First-principles data

MgSiN2 [P-6m2]
functional: DFT (LDA)
ΔEf: 0.3 eV atom⁻¹

Ti2CaSrO6 [P4/mmm]
functional: SevenNet-l3i5+D3(BJ) (machine-learned potential)
volume: 12 Å³/atom

AlIn3N4 [Pm], (001)-plane biaxial strain: +3%, cell clamped out of plane
functional: LAK
electron band mass: 0.11 m_0

Nb2PbCaO6 [P4/mmm]
functional: MACE-MPA-0 (machine-learned potential)
volume: 13 Å³/atom

Mn2CuAgAs2 [Pm], -0.75% [100] uniaxial strain
functional: DFT (PBE)
volume: 16 Å³/atom

FeMo2Mg2O8 [Cmce]
functional: PBE+U
net magnetization: 0.2 μB/atom

Re2SSeTe2 [P3m1]
functional: vdW-DF
remark: doubtful: it includes the strain energy of another functional's geometry
ΔEf: 0.2 eV atom⁻¹

AlB5Sb6 [P-62m]
functional: PBEsol+D3(BJ)
calculated band-gap energy: 0.0 eV

MoReNa2O6 [R-3]
functional: DFT (PBE)
volume: 12 Å³/atom

Nb8C5 [R-3m]
functional: DFT (PBEsol)
ΔEf: -0.6 eV atom⁻¹

Zn3LiSbO6 [R-3c]
functional: DFT (PBEsol)
ΔEf: -1.5 eV atom⁻¹

HgAu3MnBe3 [R3], under biaxial strain of +1.5% in the (0001) plane
functional: DFT (PBEsol)
relative change in the (0001) interplanar spacing: -1.510 %

Si2CGe [P3m1]
functional: GFN1-xTB (tight binding)
lowest zone-centre optic mode frequency (negative when imaginary): 104.2 cm^-1

Co21MnMoB6 [F-43m]
functional: DFT (PBE)
net magnetization: 0.8 μB/atom

metallic silver (Ag)
functional: DFT (r2SCAN)
average vF: 14.65 10⁵ m/s
G_Hill: 30.47 GPa
modulus of elasticity (Hill average): 83.34 GPa
C11: 126.5 GPa
C12: 94.12 GPa
C44: 46.48 GPa
experiment: shear modulus = 30.3 GPa (fcc), Young's modulus = 75 GPa (293 K), C11 = 124 GPa (single crystal, 300 K), C12 = 93 GPa (single crystal, 300 K), C44 = 43.7 GPa (single crystal)

AlTaTiC [P-3m1], under biaxial strain of -3% in the (0001) plane
functional: DFT (PBEsol)
volume: 13 Å³/atom